[DFT-PBEsol] Cd4HgSSe4 (R3m), (11-20) surface, 8.6 Å film: electron affinity (EA) = 4.47 eV
[PBE+D3(BJ)] Ta3NbS7Se (P3m1), neutral S vacancy (site 5 of 7), 36-atom cell: mean density of states in a window of roughly ±0.4 eV centred on E_F = 0.591 states/eV per atom
[RPBE+D3] trigonal Mg3Zn2CdTe6 (P31m, no. 157) (remark: doubtful: it includes the strain energy of another functional's geometry): mixing energy relative to MgZnTe2 and MgCdTe2 in the P3m1 structure = -4.007 meV atom⁻¹
[DFT-PBEsol] stishovite (SiO2) (P4_2/mnm, no. 136), (001) surface, slab thickness = 9.4 Å: average nearest-neighbor distance = 1.720 Å, film thickness measured between the outermost atomic centers = 8.298 Å, shortest interatomic distance = 1.665 Å
[PET-OMat-S (machine-learned potential)] beta-Sn: cell volume per atom = 28.5 Å3/atom; vs experiment: volume = 27.06 Å³/atom (298 K, diffraction)
[DFT-PBEsol] orthorhombic CaH2 (010) surface, slab thickness = 3.5 Å: electron affinity (EA) = 1.87 eV
[DFT-HSE06] r-BN: computed energy gap = 5.43 eV; vs experiment: optical gap = 5.95 eV (3-layer polytype, 8 K, micro-photoluminescence)
[optB88-vdW] wurtzite InAs, neutral Ar interstitial, 36-atom simulation cell: computed ε(lowest unoccupied) − ε(highest occupied) = 0.000 eV
[r2SCAN+D3(BJ)] monoclinic AgP2SbSe6 (C2, no. 5), nanosheet, number of layers: 1: ionization potential = 5.60 eV
[PBE+D3(BJ)] rhombohedral Sb2SSeTe (R3m, no. 160), nanosheet, number of layers: 1: average nearest-neighbor distance = 2.854 Å, thickness between the outermost atoms = 6.877 Å, a-axis length = 4.037 Å
[PET-MAD-S 1.6 (machine-learned potential)] rhombohedral HgZnSeTe (R3m, no. 160): bulk modulus B_0 = 47 GPa
[DFT-PBEsol] orthorhombic BaPbHfZrO6 (Pmmm, no. 47): computed energy gap = 3.40 eV
[DFT-r2SCAN] orthorhombic Cd2SeTe (100) surface (Pmn2_1, no. 31), slab thickness = 8.9 Å: computed energy gap = 1.98 eV
[DFT-PBE] HfZrSnSe6 (P3m1), As substituting for Se (site 1 of 6), 1 in 24 (remark: doubtful: the moment doesn't fit the electron count, so bands are partly filled on this k-mesh): M_tot per cell = 0.868 μB, largest atomic spin magnetic moment = 0.352 μB
[DFT-PBE] monoclinic Cd2ZnHgSSe3 (Pm, no. 6): formation energy from the elements = -0.55 eV/atom
[DFT-PBEsol] trigonal CoNiAs2 (11-20) surface (P-3m1, no. 164), slab thickness = 3.6 Å (remark: doubtful: it includes the strain energy of another functional's geometry): surface energy = 0.82 J/m2
[PW91] beta-Co (001) surface, slab thickness = 5.2 Å (remark: doubtful: it includes the strain energy of another functional's geometry): surface energy = 2.88 J/m2; vs experiment: Co (Fm-3m): mean surface energy = 2.282 J/m² (high temperature, near melting point)
[DFT-PBEsol] cubic Si2C (001) surface (Fd-3m, no. 227), slab thickness = 10.1 Å: computed energy gap = 0.00 eV
[DFT (LDA)] body-centered cubic K: mean density of states in a window of roughly ±0.2 eV centred on E_F = 0.731 states/eV per atom, average band velocity magnitude at E_F = 8.299 10⁵ m/s
[revPBE] trigonal CuFeOSe (11-20) surface (P3m1, no. 156), slab thickness = 7.0 Å (remark: not the ground state; doubtful): mean density of states in a window of roughly ±0.2 eV centred on E_F = 0.454 states/eV per atom, electron spin polarization in an energy window around E_F = 17.32 %
[DFT-PBE] tetragonal LaIr2As2 (100) surface (P4/nmm, no. 129), slab thickness = 4.3 Å: work function Φ = 4.02 eV
[DFT-PBEsol] TaTiSi2, (010) thin film, around 10 Å in thickness, indices relative to the ordered structure's axes, outermost Ta exchanged for Nb: average nearest-neighbor distance = 2.460 Å, thickness between the outermost atoms = 9.072 Å, distance from a substituent to the closest unsubstituted atom of the slab = 2.449 Å
[DFT-r2SCAN] rhombohedral CuGaTe2 (R-3m, no. 166), Cu-site Ag, sublattice concentration 1/7: mean density of states in a window of roughly ±0.4 eV centred on E_F = 0.514 states/eV per atom
[MS2] orthorhombic Ca2PbO4 (010) surface (Pbam, no. 55), slab thickness = 14.6 Å: electron affinity (EA) = 3.24 eV
[DFT-PBEsol] WMoSi4, (100) thin film, ~8 Å thick ({001} of the parent tetragonal lattice), outermost Si replaced by As: average nearest-neighbor distance = 2.613 Å, thickness between the outermost atoms = 6.774 Å, distance from a substituent to the closest unsubstituted atom of the slab = 2.672 Å
[DFT-PBEsol] cubic Ti3Sb (Pm-3n, no. 223), neutral Ti monovacancy, 32-atom cell, Ti-rich growth conditions: formation enthalpy = 1.45 eV
[DFT-r2SCAN] orthorhombic K2AgVS4 (Fddd, no. 70): electron band mass = 4.65 m₀
[r2SCAN+D3(BJ)] monoclinic Sn2S3Se (C2/m, no. 12), nanosheet, N = 2 layers: electron affinity (EA) = 5.21 eV
[DFT-PBEsol] monoclinic Fe2Ni2B3 (C2/c, no. 15): a-axis length = 6.371 Å, b-axis length = 4.809 Å, unit-cell parameter c = 7.755 Å, lattice parameter β (conventional cell) = 103.7 °
[DFT-PBEsol] Nb3SnSe6S2, nanosheet: work function Φ = 5.16 eV
[DFT-PBE] SiGe5N8 (Pm), neutral N vacancy (site 4 of 8), 28-atom cell: average outward relaxation of the first-neighbor shell around the defect = -0.102 Å, maximum host-atom displacement = 0.124 Å
[DFT-PBEsol] orthorhombic SiGe (001) surface (Pmma, no. 51), H-terminated 16.6 Å slab: computed direct band gap = 0.705 eV